[GW (G0W0 from PBE)] tetragonal Ge2HfZrO6 (P4/mmm), at 10 GPa: computed band gap = 2.0 eV
[PBE] tetragonal Pb2SbI (P4/mmm): computed band gap = 0.0 eV
[PBE+D3(BJ)] orthorhombic BrF3 (Cmc21), under biaxial strain of -0.5% in the (001) plane: computed band gap = 2.1 eV
[HSEsol] tetragonal Sr2HfRuO6 (P4/mcc): computed band gap = 0.0 eV
[PBE] cubic ZrC, ε_[001] = +4.5%, uniaxial: computed band gap = 0.0 eV
[HSE06] trigonal ordered ZnS0.5Se0.5 (P3m1), at 1 GPa: computed band gap = 2.5 eV
[HSE06@PBE] rhombohedral ordered Ga0.5Al0.5N (R-3m), at 3 GPa: computed band gap = 3.7 eV
[rev-vdW-DF2] tetragonal NbZr3O8 (P-4m2): computed band gap = 0.0 eV
[PBE] hexagonal Mg14AlSb (P-6m2), -3.6% biaxial strain parallel to (10-10), zero out-of-plane strain: computed band gap = 0.0 eV
[TPSS] orthorhombic ordered Ge0.625Si0.375 (Pmm2), ε_[100] = -0.75%, uniaxial (remark: doubtful: the k-points may have missed a band edge, or a crossing of bands): computed band gap = 0.5 eV
[PBE] cubic MnNiAlSn (F-43m): computed band gap = 0.0 eV
[HSE06@PBE] orthorhombic ordered CdSe0.5Te0.5 (Pmc21): computed band gap = 1.3 eV
[GLLB-SC] tetragonal Au2GaAlS4 (I-4), at 3 GPa: computed band gap = 1.3 eV
[HSE06@PBE] trigonal ordered ZnCl1.5Br0.5 (P3m1): computed band gap = 4.4 eV
[PBE] SnPt2SSe5, sheet, uniaxially strained in-plane by -0.5%, normal to a shortest lattice vector (remark: doubtful: the k-points may have missed a band edge, or a crossing of bands): computed band gap = 1.0 eV
[r2SCAN] InAlO3 (R3m), +1.6% uniaxial strain along [0001], other dimensions held: computed band gap = 2.6 eV
[r²SCANh] AlIn3Sb4 (P-43m): computed band gap = 0.8 eV
[HSE06@PBE] cubic perovskite KMgF3 (Pm-3m): computed band gap = 9.2 eV
[r2SCAN] tetragonal Li2MgZrO4 (I-4m2), ε_[001] = +0.8%, uniaxial: computed band gap = 3.7 eV
[LDA] PtAgCu (Imm2), at 3 GPa: computed band gap = 0.0 eV
[GLLB-SC] tetragonal Cd3F2Br4 (I4/mmm), at 1.5 GPa: computed band gap = 3.5 eV
[PBE] cubic RbNiF3: computed band gap = 1.5 eV
[r²SCAN+rVV10] monoclinic VPt2Se6 (C2/m): computed band gap = 0.0 eV
[PBEsol] orthorhombic Cs2Te3 (Cmc21), [100], [010] shear strain component = +1.5%: computed band gap = 0.5 eV
[GW (G0W0 from PBE)] rhombohedral GaAlO3 (R3c), ε_[0001] = -3%, uniaxial: computed band gap = 5.8 eV; vs observed: GaAlO3 (alloy, R-3c): band gap 6.45 eV (film, XPS energy-loss onset)
[PBEsol] trigonal NaCsNbSe2 (P3m1): computed band gap = 0.0 eV
[HSE06@PBE] rhombohedral ordered Mg0.5Cd0.5O (R-3m): computed band gap = 2.8 eV
[r2SCAN] CdIn2GeO6 (P-6m2), on the lattice of CuIn2GeO6: computed band gap = 0.0 eV
[LDA] Ge3Si3N8 (Imm2), -1% biaxial strain in the (001) plane: computed band gap = 2.0 eV
[PBEsol] rhombohedral RuNi4Si10 (R-3m): computed band gap = 0.0 eV
[HSE06] monoclinic Ba2SiN2Cl2 (C2/m): computed band gap = 3.9 eV
[HSE06@PBE] hexagonal MgBeSe2 (P63mc): computed band gap = 3.6 eV